formula & space group & case & measured & functional & remark & maximum zone-center phonon frequency (no LO-TO splitting) [1/cm] \\
\hline
ScZrPt₄ & F-43m, No. 216 & - & - & PET-OMat-S (machine-learned potential) & without LO-TO splitting & 260 \\
In3GaPSb2As & Pmm2 & -3% uniaxial strain along [001] & - & GGA-PBEsol & without LO-TO splitting & 301 \\
ordered Sn₀.₂₅Si₀.₇₅C & Amm2, No. 38 & +1.6% uniaxial deformation along [100] & - & GGA-PBEsol & without LO-TO splitting & 831 \\
alpha-NaS & - & under 0.5 GPa & NaS (P63/mmc) at ambient pressure: highest zone-centre phonon = 450 cm⁻¹ (powder, Raman) & GGA-PBE & without LO-TO splitting & 462 \\
CuFe₇C₂ & P4/mmm, No. 123 & - & - & PET-OMat-S (machine-learned potential) & without LO-TO splitting & 694 \\
PbGeSi₄N₈ & Pm, No. 6 & - & - & GFN1-xTB (tight binding) & without LO-TO splitting & 987 \\
CsKTeCl₆ & F-43m, No. 216 & - & - & GGA-PBE & without LO-TO splitting & 275 \\
CdIn₂Se₄ & Fd-3m, No. 227 & lattice parameters set to CdIn₂S₄ values & - & GGA-PBE & without LO-TO splitting & 263 \\